cubic perovskite cesium lead trichloride by DFT-HSE06 → calculated minimum vertical band gap 2.765 eV
HoFe2Al9 (P6/mmm) by DFT-PBE → unit-cell edge length a 8.301 Å, c 3.298 Å
MgHgZnTe3 (P3m1) by PBE+D3 → frequency of the lowest Γ-point optical mode (negative values denote imaginary frequencies) 21.34 cm^-1
CuSbS2 (copper antimony disulfide) (R3m) by revTPSS → N(E) within ~0.2 eV of EF 0.555 states/eV per atom, average band velocity magnitude at EF 4.646 10⁵ m/s
MgTe (magnesium telluride) (Fm-3m) by GLLB-SC → calculated minimum vertical band gap 3.501 eV; vs lab value: MgTe (zincblende, F-43m): band gap = 3.4 eV (direct, low temperature)
In5P2As2Sb (I-4m2) by DFT-PBEsol → atomic volume 28.3 A^3/atom
Pt12ZnAl3 (P4/mmm) by LDA (VWN) → N(E) within ~0.4 eV of EF 0.667 states/eV per atom
HfO2 (P42/nmc), -3% biaxial strain in the (001) plane by PW91 → calculated minimum vertical band gap 4.823 eV; vs lab value: unstrained HfO2 (monoclinic, P21/c): smallest direct gap = 5.61 eV (powder, 300 K, diffuse reflectance)
WMoSi4 (P2) by DFT-PBEsol → unit-cell edge length a 4.574 Å, lattice parameter b 6.590 Å, c 7.931 Å, mass density 8.171 g/cc, average nearest-neighbor distance 2.555 Å, angle between the a and c axes of the conventional cell 90.02 deg
YAlSe3 (R32), -2% equibiaxial strain in (0001) by DFT-PBEsol → strain component in the direction normal to (0001) 2.107 %
CaC2-I (I4/mmm) by DFT-PBE → low-frequency dielectric constant 10.5
Zr5SiN8 (I-4) by PET-OMat-S (machine-learned potential) → compression modulus 110 GPa